Computed values

| formula | symmetry | system | functional | remark | result | observed |
|---|---|---|---|---|---|---|
| Na6AgO2Cl | P4/mmm | - | DFT-PBEsol | - | energy of formation -1.04 eV per atom | - |
| tolbachite (CuCl2) | C2/m | - | DFT-r2SCAN | - | volume 22.9 Å³ per atom | volume 21.92 Å³/atom (diffraction) |
| Be2CoO3 | Cc | - | DFT-r2SCAN | - | theoretical band gap 1.95 eV | - |
| Ta2Os2Ga | R-3m | - | DFT-r2SCAN | - | volume 15.5 Å³ per atom | - |
| EuSi2 | P6/mmm | - | DFT-r2SCAN | - | shear modulus 28 GPa; Young's modulus 74 GPa | - |
| Li5NCl2 | R-3m | - | DD-r²SCANH | - | theoretical band gap 4.38 eV | - |
| BaSrGeO4 | Pnma | - | DFT-r2SCAN | - | net moment 0.00 μB per atom | - |
| Li8Hg3S6 | C2 | - | r²SCAN+rVV10 | - | energy of formation -1.08 eV per atom | - |
| half-Heusler LuPtSb | - | - | DFT-HSE06 | - | volume 22.8 Å³ per atom | - |
| Ho4OsCu3 | Cmmm | - | DFT-r2SCAN | 4f moments left out | net moment 0.00 μB per atom | - |
| NaCrO2(SO4) | Ama2 | - | r²SCAN+U | - | density 2.77 g/cm³ | - |
| W2ReCo | Cmcm | - | DFT-r2SCAN | - | net moment 0.58 μB per atom | - |
| TlTaO3 | Pm-3m | - | r²SCANh | - | theoretical least direct gap 1.49 eV; theoretical band gap with spin-orbit coupling 1.34 eV; density 10.95 g/cm³; energy above competing phases 106 meV/atom | - |
| BaGe7P12 | R-3 | - | r²SCAN+rVV10 | - | bulk modulus 52 GPa | - |
| LaMnI | P-3m1 | - | r²SCAN+rVV10 | - | volume 32.4 Å³ per atom | - |
| Hf3TeS5 | P3m1 | - | DFT-r2SCAN | - | energy of formation -1.65 eV per atom | - |
| NaTaO3 | R-3 | NSP calculation | DFT-r2SCAN | - | energy of formation -2.87 eV per atom | NaTaO3 (orthorhombic perovskite, Pnma): formation enthalpy -1378 kJ/mol (powder, 298 K, oxide melt solution calorimetry with thermochemical cycle) |
| SrZnNF | P4/nmm | - | r²SCAN with spin-orbit coupling | - | spin splitting at the valence edge in r2SCAN 0.000 meV; Rashba coefficient of the valence edge in r2SCAN 0.00 eV Å; spin splitting at the conduction edge in r2SCAN 0.000 meV; Rashba coefficient of the conduction edge in r2SCAN 0.00 eV Å; valley splitting of the valence edge in r2SCAN 0.000 meV | - |
| Li4PrZnSb3 | R3m | - | r²SCAN+rVV10 | 4f moments left out | net moment 0.00 μB per atom | - |
| Cs3Cd2As2F13 | C2/m | - | DFT-r2SCAN | - | theoretical band gap 4.42 eV | - |
| ScIr3B2 | P6/mmm | - | DFT-PBE | - | volume 13.5 Å³ per atom | - |
| ZnHfO3 | R3c | - | DFT-HSE06 | - | theoretical least direct gap 5.38 eV | - |
| Ba2ZnF6 | I4/mmm | - | r²SCAN0 | - | theoretical band gap 8.70 eV | - |
| LiCl·H2O | Pmm2 | - | r²SCAN+rVV10 | - | volume 11.5 Å³ per atom | LiH2ClO (Cmcm): volume 11.26 Å³/atom (173 K, diffraction) |
| BaWO4 | P4/nbm | - | r²SCAN, harmonic | - | lowest optical phonon at Γ (negative if imaginary) by r2SCAN 54 cm⁻¹; highest phonon at Γ without the LO shift by r2SCAN 927 cm⁻¹; lowest phonon among the waves that double the cell (negative if imaginary) by r2SCAN -19 cm⁻¹; most imaginary phonon (negative, or 0 if there is none) by r2SCAN -19 cm⁻¹; top of the phonon spectrum by r2SCAN 930 cm⁻¹ | BaWO4 (scheelite, tetragonal, I41/a): highest zone-centre phonon 924 cm⁻¹ (powder, Raman) |
| Nb2S | P4/nmm | - | r²SCAN+rVV10 | - | net moment 0.00 μB per atom | - |
| NiFe3O6 | P21 | - | r²SCAN+U | - | net moment 0.00 μB per atom | - |
| CsRbPt | F-43m | - | DFT-r2SCAN | - | density 5.38 g/cm³; cohesive energy 2.43 eV/atom | - |
| ThNBr | P4/nmm | - | HSE06+D3 | - | energy of formation -2.19 eV per atom | - |
| CaMnAs | P4/nmm | - | DFT-r2SCAN | - | net moment 1.33 μB per atom | - |
| Li2MoO4 | Cmcm | - | DFT-PBE | - | density 3.37 g/cm³; energy above competing phases 75 meV/atom; cohesive energy 5.28 eV/atom | Li2MoO4 (R-3): density 3.03 g/cm³ (single crystal) |
| Gd6Mg2Zn | Immm | - | DFT-PBE | - | largest atomic moment 7.26 μB; magnetisation 0.00 T; size of the spin polarisation at Fermi level 0.0 %; lead of parallel spins over the best other order -6 meV per magnetic atom | - |